Simulation summary

[DFT (r2SCAN)] Hf7ZrO16 (P-1), (1 0 1) face: surface energy = 1.50 J/m2
[DFT (r2SCAN)] Ni2MnTe3 (P63/mmc): magnetic moment per atom = 0.00 μ_B/atom
[r²SCAN+U, scaled to measurement] olivine-type Mg2GeSe4: r²SCAN+U emission energy E_em of Mn²⁺ = 1.73 eV
[DD-r²SCANH with spin-orbit coupling] Pb2ZrTiO6 (I4mm): smallest vertical gap relative to the band gap E_g, both from DD-r2SCANH = 0.46 eV
[r²SCAN+U] zircon ScVO4, (1 0 0) face: energy of adsorption E_ad of H bound to an anion = -0.09 eV
[hybrid DFT (HSE06)] ZrSn2F8 (P-1): computed min. direct gap = 5.21 eV
[DFT (r2SCAN)] K3W2N5 (I41): formation energy = -0.63 eV/atom
[DFT (LDA)] Ca2Pt2Ga (C2/c), (101) surface: surface energy = 1.11 J/m2
[DFT (r2SCAN)] CaMg2Ni9 (R-3m): mass per unit volume = 6.54 g/cc, energy relative to competing phases = -2 meV per atom, atomization energy per atom = 4.07 eV/atom, electronic DOS g(E_F) = 0.75 per eV per atom
[DFT (r2SCAN)] Ti6GaC (R-3), interstitial He atom: binding energy (BE) of one additional He atom = -2.55 eV, relaxation volume of one He interstitial = 5.8 Å^3, net cell magnetic moment change ΔM for one added He atom = -5.79 μ_B
[r²SCAN+rVV10] Sb3O4F (P2/c): formation energy = -1.62 eV/atom
[r²SCAN, with faces that a learned potential relaxed and DFT didn't] NiRhAs6 (C2/m): E_f (5 nm NP, from slabs relaxed by MLIP, not DFT) = -0.142 eV/atom
[DFT (r2SCAN)] Ni3Sn2Sb (Cmcm): V/N = 17.0 Å³ per atom
[DFT (r2SCAN)] La2Ni (C2/m): V/N = 28.2 Å³ per atom
[r²SCAN+rVV10] Cu2GaAlTe4 (I-4): shallow-donor binding energy in the hydrogenic effective-mass approximation = 25.0 meV, effective Bohr radius of a hydrogenic donor = 24.7 Å, static dielectric constant for point-charge screening = 11.6
[DFT (r2SCAN)] Zr4AlC2 (Cmcm), interstitial Mg: binding energy (BE) of one additional Mg atom = -3.58 eV, voltage for inserting one magnesium atom = -1.79 V, relaxation volume of one Mg interstitial = 17.6 Å^3, net cell magnetic moment change ΔM for one added Mg atom = 0.00 μ_B
[r²SCAN+U] K2NiO2 (I4/mmm): magnetic moment per atom = 0.00 μ_B/atom
[r²SCAN+rVV10] VTe4 (P4/mcc), interstitial B atom: binding energy (BE) of one additional B atom = -2.18 eV, relaxation volume of one B interstitial = 4.8 Å^3, net cell magnetic moment change ΔM for one added B atom = 1.26 μ_B
[r²SCAN+rVV10] Ti3TaIn2 (P4/mmm): V/N = 18.4 Å³ per atom
[DFT (r2SCAN)] Pd12AgBi3 (P4/mmm), (114) surface: surface energy = 1.08 J/m2
[r²SCANh] ScGeTe3 (R-3): V/N = 32.5 Å³ per atom
[r²SCAN+rVV10] TlSb(PO4)2 (P-3): shear modulus G = 32 GPa, tensile modulus = 75 GPa
[the study of a defect (r²SCAN+rVV10, against HSE06's band edges, with one trapped carrier's self-interaction removed)] K2SnSe2 (P21/c), Ag dopant on a Sn site: ΔH_f of the defect at E_F = E_VBM + E_g/2 in its most favorable growth limit = 1.06 eV, defect formation energy at mid-gap on the lowest-energy site under the most favorable growth conditions = 1.06 eV
[DFT (r2SCAN)] La2Ni15In11 (Cm): shear modulus G = 47 GPa, tensile modulus = 126 GPa
[the study of doping limits (r²SCAN, against HSE06's band edges)] SrO2 (Immm): VBM-referenced Fermi energy at the hole-doping limit = -0.36 eV
[DFT-PBEsol] α-Ti2Se: magnetic moment per atom = 0.00 μ_B/atom
[DFT (r2SCAN)] Zn6VO4(PO4)3 (P1): formation energy = -2.13 eV/atom
[r²SCAN+rVV10] Hf3SnO8 (P-1): compression modulus = 209 GPa
[DFT (r2SCAN)] NaSrCaSi4O10F (P-1), (0 1 0) face (remark: perhaps lowered by a distortion): surface energy = 1.33 J/m2
[DFT (r2SCAN)] Ba3MgTa2O9 (P63/mmc): V/N = 14.3 Å³ per atom [expt.: Ba3MgTa2O9 (P-3m1): volume = 13.65 Å³/atom (diffraction)]
[RPBE] NdFe12B6 (R-3m), (02-21) face: RPBE adsorption energy of H = -0.62 eV, E_ads of OH (RPBE) = -1.25 eV, energy of adsorption of H minus that of OH using the Hammer–Hansen–Nørskov revised PBE (RPBE) functional = 0.63 eV
[r²SCAN+rVV10] KCuHfS3 (Cmcm): V/N = 20.8 Å³ per atom